Within r2SCAN+D3(BJ), the titanium molybdenum sulfide TiMo3S8 [No. 187] (-2% biaxial strain in the (0001) plane) is found to have a lattice parameter along the a axis of 3.140 angstrom, a c lattice constant of 24.64 angstrom, a crystal density of 4.673 g/cc, an average nearest-neighbor distance ⟨d_NN⟩ of 2.390 angstrom, a smallest first-neighbour distance of molybdenum of 2.393 angstrom and a distance from Mo to its farthest first-shell neighbor of 2.394 angstrom. Within DFT (PBEsol), ZnCdC4N4S4 [No. 82] (+2.4% uniaxial strain along [001]) is found to have a lattice parameter along the a axis of 10.99 angstrom, a c lattice constant of 4.793 angstrom, a crystal density of 2.353 g/cc, an average nearest-neighbor distance ⟨d_NN⟩ of 1.459 angstrom, a smallest first-neighbour distance of carbon of 1.175 angstrom and a distance from C to its farthest first-shell neighbor of 1.175 angstrom. Measurements on unstrained ZnCdC4N4S4 (I-4) find a = 11.135, c = 4.376 Å (X-ray diffraction). A freestanding sheet of copper tungsten sulfide Cu2WS4 was studied in DFT (PBEsol), where its lattice parameter along the a axis equals 5.369 angstrom, its average nearest-neighbor distance ⟨d_NN⟩ equals 2.250 angstrom and its separation of the outermost nuclei along the surface normal equals 2.578 angstrom. Within DFT (PBEsol), the indium aluminum fluoride InAl2F9 [No. 123] (at 3 GPa) is found to have a lattice parameter along the a axis of 3.814 angstrom, a c lattice constant of 11.23 angstrom, a crystal density of 3.455 g/cc, an average nearest-neighbor distance ⟨d_NN⟩ of 1.847 angstrom, a smallest first-neighbour distance of aluminum of 1.761 angstrom and a distance from Al to its farthest first-shell neighbor of 1.907 angstrom.